Computed values

VCo₂NiSi₂ (space group P2₁/m), uniaxial [001] strain of -1% by PBEsol => volume 11 Å^3/atom
Ag₃Al₅ (space group P4/mmm), under biaxial strain of +2% in the (001) plane by r2SCAN => volume 17 Å^3/atom
Al₂NP (space group P3m1), under biaxial strain of -2.25% in the (101̄0) plane by optB86b-vdW => volume 15 Å^3/atom
InGa4AlP6 (space group P3m1) by r2SCAN => volume 21 Å^3/atom
Cd2Ti2P3Cl3 (space group C2/m) by PET-OMat-S+D3(BJ) (machine-learned potential) => volume 20 Å^3/atom
GeBi₂S₂Te₂ (space group I4̄m2) by r2SCAN => volume 30 Å^3/atom
Rb₂CdSeSO₆ (space group R3̄m), R3̄m ordered phase, 0% dissimilar pairs by PBEsol => volume 16 Å^3/atom
face-centered cubic Nb by GFN1-xTB (tight binding) => volume 19 Å^3/atom; vs observed: Nb (Im-3m): volume = 18.56 Å³/atom (diffraction)
LaSnPt₂ (space group P4/mmm) by r2SCAN => volume 21 Å^3/atom
Pd2Si (space group Fm-3m) by MACE-MPA-0 (machine-learned potential) => volume 16 Å^3/atom; vs observed: Pd2Si (P-62m): volume = 13.94 Å³/atom (diffraction)
WN (space group P6₃mc), under biaxial strain of +1% in the (0001) plane by MACE-MPA-0 (machine-learned potential) => volume 12 Å^3/atom; vs observed: unstrained WN (P-6m2): volume = 10.23 Å³/atom (diffraction)
Er₃Ni₆Ga₂ (space group Im3̄m) by PBE => volume 16 Å^3/atom
ordered W₀.₅Mo₀.₅SeTe (space group P6̄m2), uniaxial [112̄0] strain of +1% by rev-vdW-DF2 => volume 23 Å^3/atom
TaMo (space group R-3m) by EAM (force field) => volume 17 Å^3/atom
ordered Sb₁.₅P₂.₅Ga (space group R3m) by PBEsol => volume 25 Å^3/atom
Ru₇Co (space group P4/mmm), uniaxial [001] strain of +1.6% by r2SCAN => volume 13 Å^3/atom
W₃TlO₉ (space group P6mm), under biaxial strain of -2.4% in the (101̄0) plane by PBE => volume 14 Å^3/atom
Ga₂Al₂As₃Bi (space group Pm) by GFN1-xTB (tight binding) => volume 26 Å^3/atom
SrFe₂SnO₆ (space group P4/mmm), under 8 GPa pressure by SevenNet-0 (machine-learned potential) => volume 11 Å^3/atom
TiWO5 (space group Pmn21), +1% biaxial strain in the (001) plane by PBEsol => volume 13 Å^3/atom
NbWHf₂O₈ (space group Immm) by PBE => volume 12 Å^3/atom
YSc₂N₃ (space group I4/mmm) by PET-MAD-S 1.6 (machine-learned potential) => volume 13 Å^3/atom
cubic PbZrO₃ (space group Pm3̄m) by PBE+U => volume 15 Å^3/atom; vs observed: PbZrO3 (Pbam): volume = 14.27 Å³/atom (100 K, diffraction)
W4MoC5 (space group Cm), -3% uniaxial strain along [010] by PBEsol => volume 10 Å^3/atom